DFT results

When CaY2S4 (No. 10) is calculated with r2SCAN+rVV10, the V/N is 25.0 Å³/atom. We ran r2SCAN+rVV10 on NiGaTe2 (P3m1) and found that its V/N is 23.4 Å³/atom. We ran DFT (r2SCAN) on Cu2V6O15 (No. 12) and found that its V/N is 11.5 Å³/atom. We ran DFT (r2SCAN) on Zn3MoO6 (R3) and found that its V/N is 12.9 Å³/atom. We ran DFT (r2SCAN) on Sc2AlN3 (No. 194) and found that its V/N is 12.3 Å³/atom. When Sb2B4O8(C2O4) (No. 14) is calculated with r2SCAN+rVV10, the V/N is 11.9 Å³/atom. We ran r2SCAN+U on Ba2NiPdO5 (No. 2) and found that its V/N is 15.4 Å³/atom. When defect chalcopyrite cadmium gallium telluride is calculated with HSEsol, the V/N is 31.4 Å³/atom. Experiment gives it a volume of 31.32 Å³/atom (diffraction). We ran DFT (r2SCAN) on MnFeGe2 (No. 4) and found that its V/N is 13.6 Å³/atom. When LaCuSb2O5 (Pc) is calculated with r2SCAN+rVV10, the V/N is 15.3 Å³/atom. We ran r2SCAN+rVV10 on La2V5Sb3 (No. 166) and found that its V/N is 22.2 Å³/atom. When Sr3Co2RuO9 (No. 5) is calculated with r2SCAN+U, the V/N is 11.9 Å³/atom. We ran DFT (r2SCAN) on Zr2RuO6 (P21/c) and found that its V/N is 11.5 Å³/atom. When Na2InBi (Fm-3m) is calculated with r2SCAN+rVV10, the V/N is 26.9 Å³/atom. When zinc silicon diphosphide (No. 115) is calculated with DFT (r2SCAN), the V/N is 18.9 Å³/atom. We ran r2SCAN+U+rVV10 on Fe3O3(PO4)·3H2O (No. 1) and found that its V/N is 10.3 Å³/atom.